Simulation summary

When a NbVO₄(110) slab [C2/c, No. 15] (thickness t = 8.8 Å) is calculated with DFT-HSE06, the max. atomic spin moment m_s is 1.625 Bohr magnetons.
When rhombohedral chromic chloride is calculated with DFT (LDA), the max. atomic spin moment m_s is 2.693 Bohr magnetons, the magnetocrystalline anisotropy energy (positive for an easy axis) is 0.009 meV per atom, the magnetocrystalline anisotropy energy per unit volume (positive values favor an easy axis) is 0.065 MJ/m³ and the orbital magnetic moment of the most magnetic element is -0.029 Bohr magnetons. Experiment gives CrCl3 (R-3) an ordered moment of 2.86 μB (for Cr, at 5.5 K, by neutron diffraction, on a single crystal).
We ran LDA+U on NiIrCa₂O₆ [C2/m, No. 12] (remark: doubtful: the moment doesn't fit the electron count, so bands are partly filled on this k-mesh) and found that its max. atomic spin moment m_s is 1.688 Bohr magnetons.
We ran DFT-HSE06 on HfEuS₃ [Pnma, No. 62] and found that its max. atomic spin moment m_s is 6.878 Bohr magnetons.
When a sheet of Mg2MnCl6 is calculated with r2SCAN+rVV10, the max. atomic spin moment m_s is 4.562 Bohr magnetons.
When Zn₈K₄SrRb₁₁Ge₈ [Cm, No. 8] is calculated with PBEsol+D3(BJ) (remark: doubtful), the max. atomic spin moment m_s is 0.000 Bohr magnetons.
When Mn₃TeO₈ [P2, No. 3] is calculated with HSEsol, the max. atomic spin moment m_s is 3.529 Bohr magnetons.
We ran DFT-r2SCAN on DyVO4 [I41/a] and found that its max. atomic spin moment m_s is 4.933 Bohr magnetons. Experimentally, DyVO4 (phase not stated) has an ordered moment of 8.6 μB (for Dy, 1.5 K, neutron diffraction).